Simulation summary

Within HSEsol, a (100) slab of tetragonal InTe in I4/mcm (12.9 Å thick layer) is found to have a calculated smallest direct gap of 0.715 eV. When bulk InTe (I4/mcm) is measured, the band gap is 0.22 eV (polycrystal, optical absorption).
alpha-MgCl2 in R-3m was studied in r2SCAN+D4, where its calculated smallest direct gap equals 6.434 eV. As measured, MgCl2 (R-3m) has a band gap of 9.2 eV.
A nanosheet of GeSb2Te4 in R3m (1 monolayer) was studied in HSE06, where its calculated smallest direct gap equals 0.739 eV.
Within PBE, a (100) slab of ordered Ga0.5Al0.5As in Pmn21 (12.2 Å thick layer) is found to have a calculated smallest direct gap of 1.033 eV.
Within rev-vdW-DF2, Sb2SnTe4 in R-3m (remark: doubtful: the gap is so narrow that the bands may be crossed or inverted) is found to have a calculated smallest direct gap of 0.083 eV.
Within PBEsol, a (001) slab of FO2RbS in P21/m (20.4 Å thick layer) is found to have a calculated smallest direct gap of 4.040 eV.
A (0001) slab of β-N4Si3 (5.9 Å thick layer) was studied in PBE0@PBE, where its calculated smallest direct gap equals 4.366 eV. When bulk N4Si3 (c (cubic), Fd-3m) is measured, the band gap is 4.8 eV.
Within HSE06@PBE, a (10-10) slab of wurtzite SeZn in P63mc (10.3 Å thick layer) is found to have a calculated smallest direct gap of 2.767 eV. Experimentally, bulk SeZn (wurtzite, P63mc) has a band gap of 2.8 eV (0 K, direct).
A nanosheet of InSe in R3m (N = 3 layers) was studied in LDA, where its calculated smallest direct gap equals 0.737 eV. Experimentally, bulk InSe (rhombohedral, R3m) has a smallest direct gap of 1.35 eV.
Within HSE06@PBE, a (100) slab of Cd2S2SeZn in I-4m2 (8.1 Å thick layer) is found to have a calculated smallest direct gap of 2.394 eV.
A (100) slab of GeN2OSi in P21 (4.8 Å thick layer) was studied in HSEsol, where its calculated smallest direct gap equals 4.281 eV.
Within PBE0@PBE, a (11-20) slab of NaS2Y in R-3m (4.0 Å thick layer) is found to have a calculated smallest direct gap of 4.903 eV.
Within HSE06@PBE, a (010) slab of baddeleyite-type NOTa (10.1 Å thick layer) is found to have a calculated smallest direct gap of 1.690 eV. Measurements on bulk NOTa (P21/c) find a smallest direct gap of 2.67 eV (powder, optical).
The (110) surface of chalcopyrite AgInSe2 in I-42d (4.3 Å film) was studied in HSEsol, where its calculated smallest direct gap equals 2.859 eV. In experiments on bulk AgInSe2 (I-42d), the band gap is 1.18 eV.
CsTlI2 in P-3m1 was studied in PBEsol, where its calculated smallest direct gap equals 2.898 eV.
A nanosheet of PbS2Sn in Amm2 (N = 3 layers) was studied in HSE06@PBE (remark: doubtful), where its calculated smallest direct gap equals 0.918 eV.
Within HSE06, the (11-20) surface of CdHgSTe in P3m1 (8.9 Å film) is found to have a calculated smallest direct gap of 1.792 eV.
Within LDA, a nanosheet of Cl4N4Ti3Zr in Cmm2 (1 monolayer) is found to have a calculated smallest direct gap of 0.747 eV.
Within PBEsol, a (100) slab of stishovite (O2Si) (18.9 Å thick layer) is found to have a calculated smallest direct gap of 4.672 eV. In the lab, bulk O2Si (P42/mnm) shows an optical gap of 8.75 eV (single crystal, 290 K, optical absorption threshold).
Within SCAN, the (110) surface of zinc-blende CdS in F-43m (12.4 Å film) is found to have a calculated smallest direct gap of 1.857 eV. When bulk CdS (zincblende, F-43m) is measured, the band gap is 2.4 eV (300 K, direct).
A sheet of GeSb2STe3 in R3m (2 layers) was studied in LDA, where its calculated smallest direct gap equals 0.173 eV.
A (11-20) slab of ordered Hg0.5Zn0.5S in P3m1 (8.0 Å thick layer) was studied in HSE06@PBE, where its calculated smallest direct gap equals 2.383 eV.
Within PBE0, the (110) surface of ScInN2 in P4/mmm (4.5 Å film) is found to have a calculated smallest direct gap of 2.177 eV.
AgLuSe2 in P212121 was studied in HSE06@PBE, where its calculated smallest direct gap equals 2.195 eV.